Ti4MnCo3 [P4/mmm] by PBEsol => a-axis lattice constant 2.956 angstrom, lattice parameter c 11.52 angstrom, density ρ 6.985 g/cc, nearest-neighbor distance averaged over all atoms 2.517 angstrom, average distance d_avg from Co to the 14 nearest atoms 2.707 angstrom
NbRh [P4/mmm], indium dopant on a niobium site, with 12.5% indium by r2SCAN => a-axis lattice constant 2.875 angstrom, lattice parameter c 3.812 angstrom, mean dopant-site bond length (CN = 12) 2.847 angstrom, volume change per atom 0.733 %
scheelite-type ScVO4 [I41/a], Hf substituting for V, 1 in 10 by r2SCAN => a-axis lattice constant 4.884 angstrom, lattice parameter c 10.60 angstrom, mean dopant-site bond length (CN = 4) 1.993 angstrom, volume change per atom 1.154 %
M'-type lutetium tantalate by r2SCAN => a-axis lattice constant 5.069 angstrom, lattice constant b 5.422 angstrom, lattice parameter c 5.252 angstrom; vs measured: a = 5.237, b = 5.424, c = 5.058 Å (M'-type fergusonite, P2/a, ceramic, P2/a setting, powder XRD, on the paper's own axes)
D024 TiPd3 [P63/mmc], gadolinium dopant on a titanium site (site 2 of 2), 1 of 12 replaced by PBEsol => a-axis lattice constant 5.498 angstrom, lattice parameter c 8.954 angstrom, mean dopant-site bond length (CN = 12) 2.825 angstrom, volume change per atom 1.317 %
CuCNSe [R3m] by HSE06 => a-axis lattice constant 4.110 angstrom, lattice parameter c 16.82 angstrom, density ρ 3.412 g/cc, nearest-neighbor distance averaged over all atoms 1.515 angstrom, average Se nearest-neighbor distance 1.821 angstrom
CaSbO4 [P-1], sulfur dopant on an oxygen site (site 2 of 4), 1 of 16 replaced by HSE06 => a-axis lattice constant 5.204 angstrom, lattice constant b 5.615 angstrom, lattice parameter c 6.295 angstrom, mean nearest-neighbor distance dNN of the dopant site 2.318 angstrom, volume change per atom 2.469 %
YW4O12 [I4/mmm] by r2SCAN => a-axis lattice constant 7.653 angstrom, lattice parameter c 7.477 angstrom
Sr2Pt3Zn4In [C222], nickel dopant on a zinc site (site 1 of 3), 1 of 12 replaced by PBEsol => a-axis lattice constant 5.850 angstrom, lattice constant b 5.896 angstrom, lattice parameter c 11.38 angstrom, mean dopant-site bond length (CN = 4) 2.536 angstrom, volume change per atom -0.872 %
chalcopyrite AgAlSe2 [I-42d], Pb substituting for Ag, 1 in 10 by r2SCAN => a-axis lattice constant 6.105 angstrom, lattice parameter c 10.79 angstrom, mean dopant-site bond length (CN = 4) 2.956 angstrom, volume change per atom 2.106 %
Ba3PAs [Cmmm], Ge substituting for As (4-fold site), 1 in 6 by r2SCAN => a-axis lattice constant 10.81 angstrom, lattice constant b 15.96 angstrom, lattice parameter c 4.542 angstrom, mean dopant-site bond length (CN = 4) 3.303 angstrom, volume change per atom 0.361 %
LuO2 [C2/m], selenium dopant on an oxygen site (next to 1 O), 1 of 16 replaced by HSE06 => a-axis lattice constant 6.871 angstrom, lattice constant b 3.634 angstrom, lattice parameter c 6.234 angstrom, mean nearest-neighbor distance dNN of the dopant site 1.771 angstrom, volume change per atom 5.795 %
GaAl3P3As [Cm], boron dopant on a gallium site, 1 of 4 replaced by r2SCAN => a-axis lattice constant 12.82 angstrom, lattice constant b 3.860 angstrom, lattice parameter c 6.703 angstrom, mean dopant-site bond length (CN = 4) 2.083 angstrom, volume change per atom -3.012 %
In3BN4 [P63mc] by r2SCAN => a-axis lattice constant 6.572 angstrom, lattice parameter c 5.356 angstrom
Ti2NbIn [P4/mmm] by r2SCAN => a-axis lattice constant 3.361 angstrom, lattice parameter c 6.479 angstrom, density ρ 6.887 g/cc, nearest-neighbor distance averaged over all atoms 2.836 angstrom, shortest interatomic contact 2.793 angstrom
Cu2MnZrS4 [Fmm2] by PBEsol => a-axis lattice constant 7.630 angstrom, lattice constant b 7.644 angstrom, lattice parameter c 10.65 angstrom
Y3Cu4Zn2 [C2/m] by r2SCAN => a-axis lattice constant 10.28 angstrom, lattice constant b 4.288 angstrom, lattice parameter c 8.208 angstrom, density ρ 6.471 g/cc, nearest-neighbor distance averaged over all atoms 2.633 angstrom, lattice parameter β (conventional cell) 112.5 deg
MnCo2Ge [Fm-3m], beryllium dopant on a manganese site, 1 of 8 replaced by r2SCAN => a-axis lattice constant 5.660 angstrom, mean dopant-site bond length (CN = 8) 2.408 angstrom, volume change per atom -1.355 %
Ba2PdAg3Sb4 [P-4m2] by r2SCAN => a-axis lattice constant 4.835 angstrom, lattice parameter c 11.37 angstrom
HfTiAsP [P-3m1] by PBEsol => a-axis lattice constant 3.599 angstrom, lattice parameter c 12.15 angstrom, density ρ 8.099 g/cc, nearest-neighbor distance averaged over all atoms 2.518 angstrom, shortest interatomic contact 2.435 angstrom
MgZn2 [C2/c] by r2SCAN => a-axis lattice constant 8.474 angstrom, lattice constant b 4.743 angstrom, lattice parameter c 5.761 angstrom, density ρ 5.282 g/cc, nearest-neighbor distance averaged over all atoms 2.721 angstrom, lattice parameter β (conventional cell) 122.6 deg; vs measured: MgZn2 (η', distorted Ni2In (B8_2) type, P21/m): density = 4.34 g/cm³ (density from lattice constants, precipitate in Al-Zn-Mg alloy, electron diffraction)
delafossite copper indium oxide, sulfur dopant on an oxygen site, with 12.5% sulfur by HSE06 => a-axis lattice constant 3.371 angstrom, lattice parameter c 17.51 angstrom, mean nearest-neighbor distance dNN of the dopant site 2.133 angstrom, volume change per atom 4.209 %
Y2VO5 [C2/c], calcium dopant on a vanadium site, 1 of 4 replaced by r2SCAN => a-axis lattice constant 15.26 angstrom, lattice constant b 6.928 angstrom, lattice parameter c 10.40 angstrom, mean dopant-site bond length (CN = 4) 2.164 angstrom, volume change per atom 4.238 %
HfZrCoSi2 [C2/m] by r2SCAN => a-axis lattice constant 9.858 angstrom, lattice constant b 3.852 angstrom, lattice parameter c 9.374 angstrom
YAu8Al4 [P-1] by r2SCAN => a-axis lattice constant 5.518 angstrom, lattice constant b 7.006 angstrom, lattice parameter c 7.006 angstrom
LiBaBi [P63/mmc], tin dopant on a bismuth site, 1 of 8 replaced by r2SCAN => a-axis lattice constant 5.021 angstrom, lattice parameter c 9.235 angstrom, volume change per atom -0.057 %
LuPtAs [P63/mmc], silicon dopant on an arsenic site, with 25% silicon by r2SCAN => a-axis lattice constant 4.202 angstrom, lattice parameter c 15.09 angstrom, mean dopant-site bond length (CN = 3) 2.430 angstrom, volume change per atom -0.402 %
Ba2WO5 [Pnma], lead dopant on a tungsten site, 1 of 4 replaced by r2SCAN => a-axis lattice constant 7.588 angstrom, lattice constant b 5.763 angstrom, lattice parameter c 11.58 angstrom, volume change per atom 3.093 %
hexagonal HoH3O3 by PBEsol => a-axis lattice constant 6.235 angstrom, lattice parameter c 3.480 angstrom; vs measured: a = 6.24, c = 3.53 Å (hexagonal)
D022 titanium trialuminide, cobalt dopant on an aluminum site (site 1 of 2), 1 of 27 replaced by r2SCAN => a-axis lattice constant 3.822 angstrom, lattice parameter c 8.522 angstrom, mean dopant-site bond length (CN = 12) 2.779 angstrom, volume change per atom -0.548 %
TiCuAl3 [P3m1] by r2SCAN => a-axis lattice constant 4.166 angstrom, lattice parameter c 5.453 angstrom, density ρ 3.897 g/cc, nearest-neighbor distance averaged over all atoms 2.570 angstrom, average distance d_avg from Cu to the 11 nearest atoms 2.672 angstrom
CuNi2TeO6 [R3], Li substituting for Cu, 1 in 4 by r2SCAN (remark: doubtful) => a-axis lattice constant 5.087 angstrom, lattice parameter c 13.85 angstrom, mean dopant-site bond length (CN = 3) 1.997 angstrom, volume change per atom -0.872 %